- Y$_{9}$AgPd$_{5}$Cu$_{3}$ intermetallic [Cm], dopants far apart: r2SCAN+SOC DOS within ~0.4 eV of E$_{F}$ 0.635 states/eV per atom
- Hf$_{4}$PdGa intermetallic [P4/mcc]: TASK DOS within ~0.4 eV of E$_{F}$ 0.857 states/eV per atom
- yttrium germanide (Y$_{5}$Ge$_{3}$) [P6$_{3}$/mcm], antimony incorporated on the germanium sublattice, substitution level 1/12: vdW-DF-cx DOS within ~0.4 eV of E$_{F}$ 0.658 states/eV per atom
- W$_{2}$Pt$_{2}$AgAu intermetallic [Imma]: DFT (PBEsol) DOS within ~0.4 eV of E$_{F}$ 0.418 states/eV per atom, mixing enthalpy with respect to P4/nmm WPtAg and P4/nmm WPtAu -12.74 meV atom⁻¹
- BiSbAs$_{2}$ [Pm], tin incorporated on the arsenic sublattice (next to 2 Bi and 4 Sb), substitution level 1/16: mBEEF DOS within ~0.4 eV of E$_{F}$ 0.173 states/eV per atom
- RaCoTeO6 [P312], neutral O interstitial, 27-atom cell: DFT (PBEsol) DOS within ~0.4 eV of E$_{F}$ 0.441 states/eV per atom, spin polarization P close to the Fermi level -84.78 %, net magnetic moment of the simulation cell (spin only) 5.001 Bohr magnetons, max. atomic spin moment m$_{s}$ 1.009 Bohr magnetons
- eta2-AlCu [C2/m], neutral Cu vacancy (site 2 of 3), 30-atom cell: DFT (PBEsol) DOS within ~0.4 eV of E$_{F}$ 0.211 states/eV per atom
- Ru$_{2}$Ni$_{3}$CuAl$_{6}$ intermetallic [P4mm], neutral ruthenium-site vacancy (site 1 of 2), 48-atom supercell: r2SCAN meta-GGA DOS within ~0.4 eV of E$_{F}$ 0.371 states/eV per atom
- BaPtGa$_{3}$ intermetallic [I4mm], neutral gallium antisite on the platinum site, 25-atom supercell: MS0 DOS within ~0.4 eV of E$_{F}$ 0.458 states/eV per atom
- zirconium ruthenium nitride (Zr$_{4}$RuN$_{2}$) [Cmcm], sulfur incorporated on the nitrogen sublattice, substitution level 1/8: r2SCAN+SOC DOS within ~0.4 eV of E$_{F}$ 0.459 states/eV per atom
- nickel oxide (Ni$_{3}$O$_{4}$) [I4$_{1}$/amd], boron incorporated on the oxygen sublattice, substitution level 1/16: r2SCAN meta-GGA DOS within ~0.4 eV of E$_{F}$ 0.238 states/eV per atom, spin polarization P close to the Fermi level 11.42 %, net magnetic moment of the simulation cell (spin only) 21 Bohr magnetons, max. atomic spin moment m$_{s}$ 1.835 Bohr magnetons
- La2RuIrP2O2 [P-4m2], neutral O vacancy (site 2 of 2), 32-atom cell: DFT (PBEsol) DOS within ~0.4 eV of E$_{F}$ 0.273 states/eV per atom
- RuRh3Al4 [Pmmm]: HISS DOS within ~0.4 eV of E$_{F}$ 0.126 states/eV per atom
- CaLaPdCu intermetallic [Amm2]: r2SCAN+SOC DOS within ~0.4 eV of E$_{F}$ 0.649 states/eV per atom
- PtPdNi2Si4 [Pm]: DFT (PBEsol) DOS within ~0.4 eV of E$_{F}$ 0.306 states/eV per atom
- Sc$_{12}$TiIn$_{3}$ intermetallic [P4/mmm]: r2SCAN+SOC DOS within ~0.4 eV of E$_{F}$ 1.357 states/eV per atom
- FePdNi intermetallic [I4mm], neutral iron-site vacancy, 27-atom supercell: r2SCAN meta-GGA DOS within ~0.4 eV of E$_{F}$ 0.721 states/eV per atom, spin polarization P close to the Fermi level -57.47 %, net magnetic moment of the simulation cell (spin only) 34.48 Bohr magnetons, max. atomic spin moment m$_{s}$ 3.302 Bohr magnetons
- tungsten titanium carbide (WTiC$_{2}$) [Pmm2], zirconium incorporated on the titanium sublattice, substitution level 1/8: HSE06 hybrid DFT (remark: doubtful: the cell isn't fully relaxed) DOS within ~0.4 eV of E$_{F}$ 0.451 states/eV per atom
- Zr3Zn2O [P4132]: r2SCAN meta-GGA DOS within ~0.4 eV of E$_{F}$ 0.740 states/eV per atom
- Sc$_{4}$Zn intermetallic [I4/mmm], cadmium incorporated on the zinc sublattice, substitution level 1/5: optPBE-vdW DOS within ~0.4 eV of E$_{F}$ 1.523 states/eV per atom
- magnesium gold antimonide (MgAuSb) [I$\bar{4}$m2], neutral magnesium-site vacancy, 24-atom supercell at -2% (001) epitaxial strain: HSE06 hybrid DFT DOS within ~0.4 eV of E$_{F}$ 0.142 states/eV per atom
- MgHfZn$_{11}$ intermetallic [P$\bar{1}$], silver incorporated on the zinc sublattice (site 5 of 7), substitution level 1/22: DFT (PBEsol) DOS within ~0.4 eV of E$_{F}$ 0.243 states/eV per atom
- YMnCo4 [F-43m], Cd substituting for Mn, 1 in 4: rev-vdW-DF2 DOS within ~0.4 eV of E$_{F}$ 1.143 states/eV per atom, spin polarization P close to the Fermi level -64.07 %, net magnetic moment of the simulation cell (spin only) 32.92 Bohr magnetons, max. atomic spin moment m$_{s}$ 3.627 Bohr magnetons
- TiSn$_{3}$S$_{4}$Te$_{4}$ [C2], niobium incorporated on the tin sublattice (next to 2 S and 4 Te), substitution level 1/6: DFT (PBEsol) DOS within ~0.4 eV of E$_{F}$ 0.383 states/eV per atom
- Ti$_{2}$SiMoC$_{4}$ [P3m1], antimony incorporated on the silicon sublattice (site 1 of 2), substitution level 1/6: DFT-LDA DOS within ~0.4 eV of E$_{F}$ 0.408 states/eV per atom
- CaAu$_{5}$ intermetallic [P6/mmm]: r2SCAN meta-GGA (remark: doubtful) DOS within ~0.4 eV of E$_{F}$ 0.359 states/eV per atom
- CrMn$_{2}$Al intermetallic [P4/mmm], gallium incorporated on the aluminum sublattice, 12.5% Ga doping: r2SCAN meta-GGA (remark: doubtful) DOS within ~0.4 eV of E$_{F}$ 0.647 states/eV per atom, spin polarization P close to the Fermi level -33.09 %, net magnetic moment of the simulation cell (spin only) 33.08 Bohr magnetons, max. atomic spin moment m$_{s}$ 3.742 Bohr magnetons
- scandium hafnium antimonide (ScHfSb) [P4/nmm]: DFT (PBEsol) DOS within ~0.4 eV of E$_{F}$ 0.797 states/eV per atom
- Fe$_{3}$Ga intermetallic [I4/mmm]: r2SCAN meta-GGA (remark: doubtful: it relaxed to a cell whose proportions differ from the given one's by over 8%) DOS within ~0.4 eV of E$_{F}$ 0.563 states/eV per atom, spin polarization P close to the Fermi level -38.36 %, max. atomic spin moment m$_{s}$ 2.649 Bohr magnetons [measured: Fe3Ga (Fm-3m): ordered moment = 2.5 μB (for Fe)]
- CeCu₂In [Fm3̄m, #225], Ag_Cu defect, 1 in 16: DFT (PBEsol) DOS within ~0.4 eV of E$_{F}$ 2.103 states/eV per atom
- L12 AuCu$_{3}$, palladium incorporated on the gold sublattice, substitution level 1/8: HSE06 hybrid DFT DOS within ~0.4 eV of E$_{F}$ 0.210 states/eV per atom
- A15 Mo3Sn [Pm-3n], W substituting for Sn, 1 in 8: optB86b-vdW DOS within ~0.4 eV of E$_{F}$ 0.676 states/eV per atom